First-principles data

According to DFT (r2SCAN), AlGa3Bi4 (space group P-43m) (remark: doubtful) has a DOS near E_F (about ±0.2 eV) of 0.028 states/eV per atom. At the DFT (PBEsol) level, La2O2Se (space group P-3m1) (-0.5% biaxial strain in the (10-10) plane) shows a c of 7.058 Å, a density ρ of 6.456 g cm⁻³, an average nearest-neighbor distance of 2.523 Å, a shortest Se–neighbor distance in the first coordination shell of 3.090 Å, a longest Se bond length in the first coordination shell of 3.099 Å and an ε_zz (z normal to the (10-10) plane) of 0.450 %. Experimentally, unstrained La2O2Se (P-3m1) has a = 4.07, c = 7.124 Å (diffraction). At the DFT (PBEsol) level, SrInH3 (space group Pm-3m) shows a density ρ of 4.642 g cm⁻³, an average nearest-neighbor distance of 2.268 Å, a lattice parameter along the a axis of 4.189 Å and a ⟨d⟩ from the In site to its 6 NNs of 2.094 Å. According to DFT-LDA, a free-standing 2D crystal of Bi2S3 (bismuth sulfide) (uniaxially strained by +1.5% along a shortest lattice vector) has a calculated lowest direct bandgap of 1.343 eV. According to DFT (PBEsol), SiGe3C4 (space group P-43m) (ε_[001] = +2%, uniaxial) has a calculated lowest direct bandgap of 1.538 eV. At the GFN1-xTB (tight binding) level, Ge3Sn (space group R3m) shows an atomic volume of 26 Å^3/atom. At the GFN1-xTB (tight binding) level, SnSi5C6 (space group Cm) ((001) plane strained biaxially by -2.4%) shows an atomic volume of 11 Å^3/atom. According to DFT (PBEsol), SnZrHf2O8 (space group I-42m) has an atomic volume of 11 Å^3/atom. At the DFT (PBE) level, TaLi2AsO6 (space group P4/m) shows a VRH shear modulus G of 114.1 GPa, a Hill-averaged Young's modulus of 277.5 GPa, an elastic stiffness coefficient c11 of 277.5 GPa, an elastic stiffness coefficient c12 of 121.3 GPa, an elastic stiffness coefficient c13 of 61.78 GPa and an elastic stiffness coefficient c33 of 431.8 GPa. At the GW (G0W0 from LDA) level, Si (silicon) shows a calculated E_g of 1.2 eV. Experimentally, it has a band gap of 1.12 eV (adamantine, 300 K). At the PET-OMAD-S (machine-learned potential) level, Cu4NaSe3 (space group P4/mmm) (remark: without LO-TO splitting) shows an ω_max(Γ) of 199 cm-1. At the DFT (PBEsol) level, NaLiAg2In4S8 (space group C2) shows a CBM effective mass of 0.17 m0. At the PET-OMat-S (machine-learned potential) level, MgCe (space group Pm-3m) (ε_[001] = +0.8%, uniaxial) shows an atomic volume of 28 Å^3/atom. As measured, unstrained MgCe (Pm-3m) has a volume of 29.61 Å³/atom (diffraction). According to MACE-MPA-0 (machine-learned potential), Al3Au3Ni2 (space group P4mm) has a VRH shear modulus G of 33.24 GPa, a Hill-averaged Young's modulus of 91.86 GPa, an elastic stiffness coefficient c11 of 133.7 GPa, an elastic stiffness coefficient c12 of 122.6 GPa, an elastic stiffness coefficient c13 of 109.8 GPa and an elastic stiffness coefficient c33 of 244.6 GPa. At the PET-MAD-S 1.6 (machine-learned potential) level, TaW2Mo3 (space group Pm) shows a B_0 of 195 GPa. According to DFT (PBEsol), Fe3Si (space group Fm-3m) has a lattice parameter along the a axis of 5.532 Å, a density ρ of 7.674 g cm⁻³ and an average nearest-neighbor distance of 2.396 Å. In the lab, Fe3Si (Fm-3m) shows a = 5.662 Å (diffraction) and a density of 7.182 g/cm³ (D0_3, X-ray).